DFT results

PBEsol run on In5N4Sb (R3m) finished: lowest zone-center optical phonon frequency (negative if imaginary) = 19.99 cm⁻¹
HISS run on Cu₃O (P3̄1m, #162), P = 12 GPa (remark: doubtful) finished: calculated E_gap = 0.67 eV
TPSS run on PtIn (P6₃/mmc, #194) finished: calculated E_gap = 0.00 eV
LDA run on Ca2HgF6 (Immm) finished: θD from the mean sound velocity = 376.3 K
r2SCAN run on Sr₅MgS₆ (C2/m, #12), at the lattice parameters of Ca₅MgS₆ finished: lowest zone-center optical phonon frequency (negative if imaginary) = 114.9 cm⁻¹, mean clamped-ion dielectric constant = 4.769, directionally averaged long-wavelength refractive index = 2.184
r2SCAN+D3(BJ) run on WSnMo₂S₈ (P6̄m2, #187) finished: atomic volume = 19.0 Å³ per atom
TM run on scheelite LaNbO₄, +0.8% (001) biaxial strain finished: atomic volume = 14.1 Å³ per atom; vs experimental value: unstrained LaNbO4 (C2/c): volume = 13.95 Å³/atom (diffraction)
HSE06 run on Pb₃Sn₃S₂Se₄ (P3̄m1, #164) finished: calculated minimum direct band gap = 0.177 eV